Computed values

Task: estimate the rev-vdW-DF2 result for orthorhombic SnSTe (Pmna, No. 53) (remark: doubtful: a label or description may not fit the structure that was computed).
Answer: D(E) averaged from about 0.4 eV below to about 0.4 eV above E_F 0.274 states/eV per atom and ΔE vs. Aem2 order -16.63 meV per atom

Task: estimate the r²SCAN result for orthorhombic Co₄NbTi (Pmma, No. 51) (remark: doubtful).
Answer: magnetic moment 0.89 Bohr magnetons per atom

Task: estimate the r²SCAN result for tetragonal AlGa₄P₅ (I4̄m2, No. 119).
Answer: enthalpy of formation -0.57 eV per atom

Task: estimate the r²SCAN result for Ti6InGaN2 (P4/mmm).
Answer: reflectance R at λ = 589 nm 53.36 %, optical constant n at 589 nm 4.150, k at 589 nm 3.011, optical constant n at 193 nm 1.302 and k at 193 nm 2.490

Task: estimate the PET-OMAD-S (machine-learned potential) result for chalcopyrite MgSiP2 (I-42d) (+0.5% uniaxial strain along [100]).
Answer: volume 20.7 Å³ per atom
Experimentally, unstrained MgSiP2 (I-42d) has a volume of 20.65 Å³/atom (diffraction).

Task: estimate the HSE result for tetragonal Si₃C₂ (I4̄m2, No. 119) (remark: doubtful: it includes the strain energy of another functional's geometry).
Answer: enthalpy of formation 0.73 eV per atom

Q: What does GGA-PBEsol give for tetragonal Co₉CrV₂ (P4/mmm, No. 123)?
A: The frequency of the lowest Γ-point optical mode (negative values denote imaginary frequencies) is 134.5 cm-1.

Task: estimate the HSE result for In2Ga2Al3P7 (R3m).
Answer: strong-absorption onset (α = 10 μm⁻¹) 3.268 eV, reflectance R at λ = 589 nm 28.09 %, optical constant n at 589 nm 3.256, k at 589 nm 0.020, optical constant n at 193 nm 2.079 and k at 193 nm 3.021

Q: What does r2SCAN+D3(BJ) give for C4H8N3O4P (P1) (remark: doubtful)?
A: The average electron effective mass is 4.82 m_e.

Task: estimate the HSE result for cubic germanium telluride (Fm3̄m, No. 225).
Answer: calculated direct band gap 0.480 eV

Task: estimate the GGA-PBEsol result for Cs2CeI6 (P-3m1).
Answer: volume 44.5 Å³ per atom

Q: What does HSE give for hexagonal CuLuO₂ (P6₃/mmc, No. 194)?
A: The calculated direct band gap is 4.150 eV.

Task: estimate the r²SCAN result for monoclinic Al₂Ag₂SeS₃ (C2, No. 5) (remark: doubtful).
Answer: m_h* (harmonic average over directions) 1.159 m_e

Q: What does DFT-LDA give for orthorhombic SeOI₂ (Pmmn, No. 59)?
A: The volume is 27.2 Å³ per atom.

Task: estimate the r²SCAN result for double perovskite MoFePb₂O₆.
Answer: density ρ 8.753 g/cc, mean nearest-neighbor separation 2.126 Å, unit-cell edge length a 7.950 Å and avg. NN distance at the Pb site (12 neighbors) 2.811 Å

Task: estimate the PET-MAD-S 1.6 (machine-learned potential) result for orthorhombic Cd₄MgS₄Se (Imm2, No. 44).
Answer: frequency of the lowest Γ-point optical mode (negative values denote imaginary frequencies) 38.16 cm-1

Task: estimate the GGA-PBEsol result for Fe3Pt2Pd5 (P4/mmm).
Answer: enthalpy of formation -0.06 eV per atom

Task: estimate the DFT-LDA result for rhombohedral BiSn₆As (R3m, No. 160).
Answer: calculated band gap E_g 0.00 eV

Q: What does HSE give for orthorhombic antiperovskite Sr₃SiO (shear strain of +2.25% between the [100] and [010] directions)?
A: The calculated band gap E_g is 0.84 eV.
When unstrained Sr3SiO (Pnma) is measured, the band gap is 0.84 eV (powder, diffuse reflectance).

Task: estimate the PET-OMat-S (machine-learned potential) result for tetragonal Tl₂VF₄ (I4/mmm, No. 139).
Answer: volume 18.2 Å³ per atom

Task: estimate the PBEsol+SOC result for CrSn2O6 (P42/mnm) (-2.4% uniaxial strain along [110]).
Answer: D(E) averaged from about 0.4 eV below to about 0.4 eV above E_F 0.248 states/eV per atom, maximum local spin moment 1.994 μB and largest orbital moment magnitude on any atom 0.033 μB

Q: What does r²SCAN give for monoclinic zirconia (-1.5% uniaxial strain parallel to [001])?
A: The unit-cell edge length a is 5.150 Å, the b-axis length is 5.259 Å, the lattice constant c is 5.252 Å, the density ρ is 5.826 g/cc, the mean nearest-neighbor separation is 2.091 Å and the minimum first-shell distance around O is 2.061 Å.
Experiment gives ZrO2 (P21/c) a = 5.147, b = 5.205, c = 5.319 Å (powder XRD, on the paper's own axes). Experiment gives unstrained ZrO2 (monoclinic, P21/c) a density of 5.7 g/cm³.

Task: estimate the HSE06+D3 result for triclinic Li₄H₁₆Sb₃PC₄O₁₂ (P1, No. 1) (at the lattice parameters of Li₄H₁₆As₃PC₄O₁₂).
Answer: mean nearest-neighbor separation 1.330 Å and avg. NN distance at the Sb site (4 neighbors) 1.929 Å

Q: What does GGA-PBEsol give for PbZn4Te5 (R-3m) (at 2 GPa)?
A: The calculated band gap E_g is 0.00 eV.